{"formula": "Mn4C2PSe", "sg": "P-6m2", "xc": "MACE-MPA-0 (machine-learned potential)", "remark": "without LO-TO splitting", "top zone-centre optical mode [cm^-1]": 427}
{"formula": "TiAgAl", "sg": "P63/mmc", "xc": "PET-OMat-S (machine-learned potential)", "remark": "without LO-TO splitting", "top zone-centre optical mode [cm^-1]": 301}
{"formula": "V5Pd2", "sg": "I4/mmm", "xc": "PET-OMat-S (machine-learned potential)", "remark": "without LO-TO splitting", "top zone-centre optical mode [cm^-1]": 288}
{"formula": "ZrNi5Ag2", "sg": "I4/mmm", "xc": "MACE-MPA-0 (machine-learned potential)", "remark": "without LO-TO splitting", "top zone-centre optical mode [cm^-1]": 224}
{"formula": "Hf2AuAl", "sg": "I4/mmm", "xc": "PBEsol", "remark": "without LO-TO splitting", "top zone-centre optical mode [cm^-1]": 315}
{"formula": "Pt2PbGa2", "sg": "P63/mmc", "xc": "HSE06", "remark": "without LO-TO splitting", "top zone-centre optical mode [cm^-1]": 193}
{"formula": "Sc2MnIr2NiAl2", "sg": "P-4m2", "xc": "PBEsol", "remark": "without LO-TO splitting", "top zone-centre optical mode [cm^-1]": 326}
{"formula": "Cd2SeTe", "sg": "P-4m2", "xc": "r2SCAN", "remark": "without LO-TO splitting", "top zone-centre optical mode [cm^-1]": 165}
{"formula": "PdS", "sg": "P63/mmc", "case": "-1% biaxial strain in the (0001) plane", "xc": "r2SCAN", "remark": "without LO-TO splitting", "top zone-centre optical mode [cm^-1]": 218, "observed": "unstrained PdS (tetragonal PdS, P42/m): highest zone-centre phonon = 400.1 cm⁻¹ (ceramic, 10 K, Raman scattering)"}
{"formula": "CsHfI3", "sg": "P63/mmc", "xc": "MACE-MPA-0 (machine-learned potential)", "remark": "without LO-TO splitting", "top zone-centre optical mode [cm^-1]": 134}
{"formula": "NbAg7", "sg": "Fm-3m", "xc": "PET-OMat-S (machine-learned potential)", "remark": "without LO-TO splitting", "top zone-centre optical mode [cm^-1]": 173}
{"formula": "MoNi3", "sg": "P63/mmc", "xc": "EAM (force field)", "remark": "without LO-TO splitting", "top zone-centre optical mode [cm^-1]": 288}
{"formula": "B3AlSb4", "sg": "Amm2", "xc": "PBEsol", "remark": "without LO-TO splitting", "top zone-centre optical mode [cm^-1]": 576}
{"formula": "Rh5Ni3", "sg": "Cmmm", "xc": "MACE-MPA-0 (machine-learned potential)", "remark": "without LO-TO splitting", "top zone-centre optical mode [cm^-1]": 215}
{"formula": "rocksalt TaC", "sg": "Fm-3m", "case": "+1.6% equibiaxial strain in (001), other strain components zero", "xc": "MACE-MPA-0 (machine-learned potential)", "remark": "without LO-TO splitting", "top zone-centre optical mode [cm^-1]": 425}
{"formula": "Np2Pt2Tl", "sg": "P4/mbm", "xc": "MACE-MPA-0 (machine-learned potential)", "remark": "not the ground state; without LO-TO splitting", "top zone-centre optical mode [cm^-1]": 120}
{"formula": "HfCr3Al2C2", "sg": "P3m1", "xc": "HSE06", "remark": "without LO-TO splitting", "top zone-centre optical mode [cm^-1]": 704}
{"formula": "B4P3As", "sg": "P3m1", "xc": "GFN1-xTB (tight binding)", "remark": "without LO-TO splitting", "top zone-centre optical mode [cm^-1]": 773}
{"formula": "ZrRuCoAl", "sg": "F-43m", "xc": "r2SCAN", "remark": "without LO-TO splitting", "top zone-centre optical mode [cm^-1]": 300}
{"formula": "WNi2Si2", "sg": "I4/mmm", "xc": "SevenNet-0 (machine-learned potential)", "remark": "without LO-TO splitting", "top zone-centre optical mode [cm^-1]": 526}
{"formula": "W2Cr3N5", "sg": "P-6m2", "xc": "PET-OMat-S (machine-learned potential)", "remark": "without LO-TO splitting", "top zone-centre optical mode [cm^-1]": 592}
{"formula": "TiMo8", "sg": "I4/mmm", "xc": "PET-OMat-S (machine-learned potential)", "remark": "without LO-TO splitting", "top zone-centre optical mode [cm^-1]": 269}
{"formula": "ZrW2CrN2", "sg": "P4mm", "xc": "MACE-MPA-0 (machine-learned potential)", "remark": "without LO-TO splitting", "top zone-centre optical mode [cm^-1]": 631}
{"formula": "W3Se4", "sg": "R-3", "xc": "GFN1-xTB (tight binding)", "remark": "without LO-TO splitting", "top zone-centre optical mode [cm^-1]": 271}
{"formula": "KLiZnTe2", "sg": "I-4m2", "xc": "PET-OMAD-S (machine-learned potential)", "remark": "without LO-TO splitting", "top zone-centre optical mode [cm^-1]": 341}
{"formula": "GaAl4N2As3", "sg": "I-4m2", "xc": "PET-MAD-S 1.6 (machine-learned potential)", "remark": "without LO-TO splitting", "top zone-centre optical mode [cm^-1]": 582}
{"formula": "Ti2WS2Se4", "sg": "P3m1", "xc": "GFN1-xTB (tight binding)", "remark": "doubtful: it relaxed to a cell whose proportions differ from the given one's by over 8%; without LO-TO splitting", "top zone-centre optical mode [cm^-1]": 422}
{"formula": "Ti3Ir", "sg": "Immm", "xc": "HSE06", "remark": "without LO-TO splitting", "top zone-centre optical mode [cm^-1]": 303}
{"formula": "ScHf2NbO8", "sg": "I-4m2", "xc": "MACE-MPA-0+D3(BJ) (machine-learned potential)", "remark": "without LO-TO splitting", "top zone-centre optical mode [cm^-1]": 957}
{"formula": "YTaN2O", "sg": "Fmmm", "xc": "MACE-MPA-0 (machine-learned potential)", "remark": "without LO-TO splitting", "top zone-centre optical mode [cm^-1]": 926}
{"formula": "InGa2AlSb4", "sg": "P-42m", "xc": "PBEsol", "remark": "without LO-TO splitting", "top zone-centre optical mode [cm^-1]": 308}
{"formula": "Ag4IrPtNi2Al8", "sg": "Fmm2", "xc": "MACE-MPA-0 (machine-learned potential)", "remark": "without LO-TO splitting", "top zone-centre optical mode [cm^-1]": 329}